At the DFT-PBE level, L10 iron palladium shows a density of states within about 0.2 eV of the Fermi energy of 0.622 states/eV per atom, a ⟨vF⟩ of 4.923 10⁵ m/s, a spin polarization P close to the Fermi level of -56.50 % and a largest local magnetic moment (spin contribution) of 2.917 μ_B. Experimentally, it has an ordered moment of 3.01 μB (for Fe, extrapolated from room temperature to 0 K, by neutron diffraction).
According to DFT-PBE, Sb₅Sn (space group R32, No. 155) has a density of states within about 0.2 eV of the Fermi energy of 0.554 states/eV per atom.
According to RPBE, HfSiO (space group P4/nmm) (remark: doubtful) has a density of states within about 0.2 eV of the Fermi energy of 0.157 states/eV per atom.
According to DFT-PBE, CoAg2Cu (space group Ama2) has a density of states within about 0.2 eV of the Fermi energy of 0.732 states/eV per atom, a spin polarization P close to the Fermi level of -57.40 % and a largest local magnetic moment (spin contribution) of 1.583 μ_B.
According to PBE+D3, CuLiAsCl (space group Pmmn, No. 59) (constrained to the LiAgAsCl lattice) has a density of states within about 0.2 eV of the Fermi energy of 0.256 states/eV per atom.
At the DFT (LDA) level, PbSnPSb (space group R3m) shows a density of states within about 0.2 eV of the Fermi energy of 0.379 states/eV per atom and a ⟨vF⟩ of 7.173 10⁵ m/s.
At the DFT (r2SCAN) level, ordered Ta₀.₂₅Nb₀.₇₅W (space group Cmmm, No. 65) (applied [001]–[010] shear of +2.25%) shows a density of states within about 0.2 eV of the Fermi energy of 0.674 states/eV per atom, an energy difference ΔE with respect to the unstrained lattice of 2.683 meV per atom and a τ_shear of 2.349 GPa.
According to WC, FeMnCaP₂ (space group I4̄m2, No. 119) (ε_biax = -2% in the (001) plane) has a density of states within about 0.2 eV of the Fermi energy of 0.907 states/eV per atom, an energy difference ΔE with respect to the unstrained lattice of 10.18 meV per atom and a direction-averaged in-plane stress σip (positive for tension) of -5.821 GPa.
According to DFT-PBE, Mo₂NbTi (space group Imm2, No. 44) has a density of states within about 0.2 eV of the Fermi energy of 0.830 states/eV per atom and a ⟨vF⟩ of 4.493 10⁵ m/s.
According to DFT-PBEsol, MoW₂ (space group Fmmm, No. 69) (-3% strain applied along the [100] axis) has a density of states within about 0.2 eV of the Fermi energy of 0.538 states/eV per atom.
At the DFT (r2SCAN) level, ordered SnCdSe₁.₅Te₀.₅ (space group P4/mmm, No. 123) (constrained to the Sn₂Ge₂Se₃Te lattice) shows a density of states within about 0.2 eV of the Fermi energy of 0.162 states/eV per atom.
At the DFT (LDA) level, 1T-platinum diselenide (ε_biax = +3% in the (0001) plane) shows a density of states within about 0.2 eV of the Fermi energy of 0.250 states/eV per atom, an energy difference ΔE with respect to the unstrained lattice of 22.11 meV per atom and a direction-averaged in-plane stress σip (positive for tension) of 6.048 GPa.